Simulation summary

Experimentally, Ba1 F4 Fe1 (Cmc21) has a volume of 15.33 Å³/atom (diffraction). We ran r2SCAN+rVV10 on Ba1 F4 Fe1 (Cmc21) and found that its mean atomic volume is 15 Å^3/atom. We ran optB86b-vdW on Ti1 W7 (R-3m) and found that its mean atomic volume is 16 Å^3/atom.